Simulation summary

compound; symmetry; case; method; remark; result; measured
InBN2; P3m1, trigonal; at 6 GPa; DFT-PBE; -; "lattice parameter along the a axis 3.034 angstrom; unit-cell parameter c 5.197 angstrom; density ρ 6.157 g/cc; mean NN distance 1.700 angstrom; average of the 4 shortest interatomic distances from the B site 1.736 angstrom"; -
PdNi5Al6; C2/m, monoclinic; -; DFT (LDA); doubtful: it includes the strain energy of another functional's geometry; formation energy from the elements -0.7 eV atom⁻¹; -
SnSi3C2Ge2; Pmm2, orthorhombic; -1.5% uniaxial strain along [010]; DFT-PBE; -; average DOS within approximately ±0.2 eV of the Fermi level 0.350 states/eV per atom; -
rock salt rubidium hydride; -; -; DFT-PBEsol; -; bulk modulus B 12 GPa; bulk modulus = 10 GPa (powder, high-pressure X-ray diffraction)
GePb2C3; C2/m, monoclinic; -; SCAN; doubtful: it includes the strain energy of another functional's geometry; formation energy from the elements 1.0 eV atom⁻¹; -
Li3Ni2SbO6; C2/m; -; DFT (LDA); -; average of the 6 shortest interatomic distances from the Ni site 2.048 angstrom; -
SnWO5; I4mm, tetragonal; -; DFT-r2SCAN; -; volume 19 Å³/atom; -
Ti3MoSi3Ge; Pmm2, orthorhombic; +2.4% biaxial strain in the (100) plane; r2SCAN+rVV10; -; volume 15 Å³/atom; -
marcasite-type ruthenium diantimonide; -; -; RPBE; without LO-TO splitting; highest Γ-point phonon frequency 227 cm-1; -
Al3V3N8; P-6, hexagonal; -; DFT-r2SCAN; -; formation energy from the elements -1.1 eV atom⁻¹; -
Ta3Al3C5; P63/mmc, hexagonal; -; DFT-PBE; -; average DOS within approximately ±0.4 eV of the Fermi level 0.256 states/eV per atom; -
1H-CaAlSi; -; +1.5% biaxial strain in the (0001) plane, other dimensions held; PW91; -; "average DOS within approximately ±0.2 eV of the Fermi level 0.351 states/eV per atom; average electron speed at the Fermi level 6.522 10⁵ m/s"; -
Ag2SnBr4Cl2; I4/mmm; -; DFT-PBEsol; -; volume 26 Å³/atom; -
ScTiH4; R-3m, rhombohedral; -; DFT-PBE; -; formation energy from the elements -0.6 eV atom⁻¹; -
SnMoSe4; P2/m; -; DFT (LDA); doubtful: it includes the strain energy of another functional's geometry; formation energy from the elements -0.3 eV atom⁻¹; -
Ba2ZnBiSb; Ima2; -1.2% biaxial strain in the (100) plane; PET-OMat-S (machine-learned potential); -; "strain energy per atom 2.306 meV per atom; average in-plane normal stress (+ tensile, − compressive) -0.840 GPa"; -